Simulation summary

hybrid DFT (HSE06) predicts that Co substituting for Si in orthorhombic BeSiN2 (Pna21) (1 in 8) (remark: doubtful: the cell isn't fully relaxed) has a computed widest gap in the density of states around E$_{F}$ of 2.599 eV, a computed HOMO-LUMO energy gap ΔE$_{HL}$ of 1.936 eV, a cell spin magnetic moment of 1 Bohr magnetons and a largest local magnetic moment (spin contribution) of 0.962 Bohr magnetons.

hybrid DFT (HSE06) predicts that W$_{3}$MoSe$_{6}$Te$_{2}$ (Imm2, orthorhombic) has a computed widest gap in the density of states around E$_{F}$ of 1.134 eV and a computed HOMO-LUMO energy gap ΔE$_{HL}$ of 1.134 eV.

CAM-B3LYP predicts that a Se atom occupying a Te lattice site in Ag$_{3}$VTe$_{4}$ (P$\bar{4}$3m, cubic) (1 in 16) has a computed widest gap in the density of states around E$_{F}$ of 3.671 eV and a computed HOMO-LUMO energy gap ΔE$_{HL}$ of 3.671 eV.

hybrid DFT (HSE06) predicts that a neutral Se-site vacancy (next to 1 Cd and 3 Hg) in MgCdHg$_{6}$Se$_{8}$ (Amm2, orthorhombic) (32-atom cell) has a computed widest gap in the density of states around E$_{F}$ of 1.036 eV and a computed HOMO-LUMO energy gap ΔE$_{HL}$ of 1.036 eV.

RS-DDH gives two-layer pseudowollastonite (monocalcium silicate) a computed widest gap in the density of states around E$_{F}$ of 8.298 eV and a computed HOMO-LUMO energy gap ΔE$_{HL}$ of 8.298 eV.

hybrid DFT (HSE06) gives a neutral native F interstitial in gadolinium sulfofluoride (GdSF) (P4/nmm, tetragonal) (24-atom cell) (remark: doubtful: the result may owe much to the strain of another method's geometry) a computed widest gap in the density of states around E$_{F}$ of 2.630 eV and a computed HOMO-LUMO energy gap ΔE$_{HL}$ of 0.000 eV. Measurements on undoped GdSF (P4/nmm) find a band gap of 2.53 eV (optical absorption edge).

hybrid DFT (HSE06) gives a Pd atom occupying a Cu lattice site in delafossite copper(I) gallium oxide (R$\bar{3}$m, rhombohedral) (14.3% Pd) (remark: doubtful) a computed widest gap in the density of states around E$_{F}$ of 0.927 eV. Measurements on undoped CuGaO2 (R-3m) find a band gap of 2.55 eV (powder, optical absorption).

hybrid DFT (HSE06) gives Mg$_{2}$LaZnP$_{3}$ (P6$_{3}$/mmc, hexagonal) a computed widest gap in the density of states around E$_{F}$ of 1.124 eV and a computed HOMO-LUMO energy gap ΔE$_{HL}$ of 1.124 eV.

r2SCAN+rVV10 predicts that a Cl atom occupying a Se lattice site (site 2 of 3) in La$_{3}$MnGaSe$_{7}$ (P6$_{3}$, hexagonal) (1 in 28) (remark: not the ground state) has a computed widest gap in the density of states around E$_{F}$ of 1.124 eV and a computed HOMO-LUMO energy gap ΔE$_{HL}$ of 0.277 eV.

GW (G0W0 from r2SCAN) predicts that a neutral O interstitial defect in In$_{6}$AlP$_{5}$Sb$_{2}$ (P1, triclinic) (28-atom cell) has a computed widest gap in the density of states around E$_{F}$ of 1.015 eV and a computed HOMO-LUMO energy gap ΔE$_{HL}$ of 1.015 eV.

BEEF-vdW gives K$_{2}$PbSeTe (P$\bar{1}$, triclinic) a computed widest gap in the density of states around E$_{F}$ of 1.135 eV and a computed HOMO-LUMO energy gap ΔE$_{HL}$ of 1.135 eV.

DFT (r2SCAN) predicts that a P atom occupying a Sb lattice site in Cs$_{2}$LiSb (Cmcm, orthorhombic) (1 in 8) has a computed widest gap in the density of states around E$_{F}$ of 1.335 eV and a computed HOMO-LUMO energy gap ΔE$_{HL}$ of 1.335 eV.